Mg3Y4Sn [R-3m] by GGA-PBEsol → V/N 26 Å³ per atom
orthorhombic In3AuAl2Sb6 [Pmm2] by r²SCAN → V/N 32 Å³ per atom
hexagonal YPd2Mg3 [P6/mmm] by GGA-PBEsol → V/N 20 Å³ per atom
monoclinic K2AgAuO2 [C2/m] by r²SCAN → V/N 26 Å³ per atom
rhombohedral PtWTe4 [R-3m] by rev-vdW-DF2 → V/N 26 Å³ per atom
trigonal Ti2Si2CrC5 [P3m1] by r²SCAN → V/N 12 Å³ per atom
Cd4GeSiO8 [P2/m], +2.4% biaxial strain in the (010) plane by HSE → V/N 12 Å³ per atom
tetragonal CsCu2P [I4_1/amd], at 2 GPa by PET-MAD-S 1.6 (machine-learned potential) → V/N 28 Å³ per atom
In3Al2N3Sb2 [Imm2] by PET-OMat-S (machine-learned potential) → V/N 20 Å³ per atom
orthorhombic Nb2MoWPt2Al10 [Fmm2], at 5 GPa by GGA-PBEsol → V/N 15 Å³ per atom
cubic perovskite SrFeO3 [Pm-3m], +2% biaxial strain in the (111) plane by r²SCAN → V/N 12 Å³ per atom
monoclinic FeCo3Ni [P2_1/m] by GGA-PBEsol → V/N 11 Å³ per atom
triclinic HgGaCl4 [P-1], -2.4% uniaxial strain along [100] by r2SCAN+D3(BJ) → V/N 26 Å³ per atom
tetragonal KNaTlPO4 [I-4] by WC → V/N 16 Å³ per atom
trigonal TaSnPtS6 [P3m1] by r2SCAN+rVV10 → V/N 21 Å³ per atom
Ni3Co4Al [P4/mmm] by MACE-MPA-0 (machine-learned potential) → V/N 11 Å³ per atom
CuAu-ordered In0.5Al0.5As [P-4m2], at 2 GPa by r²SCAN → V/N 25 Å³ per atom
hexagonal AuRhS2 [P6_3/mmc] by GGA-PBEsol → V/N 19 Å³ per atom
cubic Rb3CoH6 [Fm-3m], +2.4% biaxial strain in the (111) plane by SevenNet-l3i5 (machine-learned potential) → V/N 17 Å³ per atom
tetragonal RuIr8 [I4/mmm], +1.5% uniaxial strain along [100] by MACE-MPA-0 (machine-learned potential) → V/N 14 Å³ per atom
CaGa4O7 [C2/c], +1.5% uniaxial strain along [010] by PET-OMAD-S+D3(BJ) (machine-learned potential) → V/N 13 Å³ per atom [lab value: unstrained CaGa4O7 (C2/c): volume = 13.36 Å³/atom (diffraction)]
In4AlP4As [R3m] by SG4 → V/N 25 Å³ per atom
trigonal CoAg3Sn4 [P-3m1] by MACE-MPA-0 (machine-learned potential) → V/N 22 Å³ per atom
tetragonal InGa6P7 [I-4m2] by HSE → V/N 21 Å³ per atom
triclinic YSc2GaN4 [P1], Cm order with 46% unlike pairs by GGA-PBEsol (remark: doubtful: it relaxed to a cell whose proportions differ from the given one's by over 8%) → V/N 12 Å³ per atom
tetragonal Ta2MnCuPt12 [I4/mmm], -1% biaxial strain in the (001) plane by PET-OMat-S (machine-learned potential) → V/N 15 Å³ per atom
cubic Ca2YSbO6 [Fm-3m] by SCAN+rVV10 → V/N 14 Å³ per atom
tetragonal ZnHg4Se2Te3 [I-4m2], -0.5% biaxial strain in the (001) plane by MACE-MPA-0 (machine-learned potential) → V/N 33 Å³ per atom
tetragonal Sr2RhCoN [P4/mmm] by MACE-MPA-0 (machine-learned potential) → V/N 22 Å³ per atom
tetragonal TaAg5Zn4 [P4/mmm] by r2SCAN-L → V/N 16 Å³ per atom
cubic KTaO3 [Pm-3m] by LDA → V/N 12 Å³ per atom [lab value: volume = 12.69 Å³/atom (298 K, diffraction)]
K2GeCl6 [I4/m] by revTPSS → V/N 26 Å³ per atom